First-principles data

Q: What does DFT (PBEsol) give for Ag2VPO6 (C2/m, no. 12)?
A: The V/N is 12.2 Å³/atom.
Experimentally, Ag2VPO6 (C2/m) has a volume of 12.33 Å³/atom (diffraction).

Task: estimate the optPBE-vdW result for rock-salt calcium oxide (Fm-3m, no. 225).
Answer: V/N 14.2 Å³/atom
Experiment gives it a volume of 13.95 Å³/atom (298 K, diffraction).

Q: What does revTPSS give for Ga3Al3N4P2 (P3m1, no. 156)?
A: The density of states within about 0.4 eV of the Fermi energy is 0.062 states/eV per atom.

Q: What does mBJ give for Fe2BiNbO6 (R3)?
A: The maximum local spin moment is 3.702 μ_B.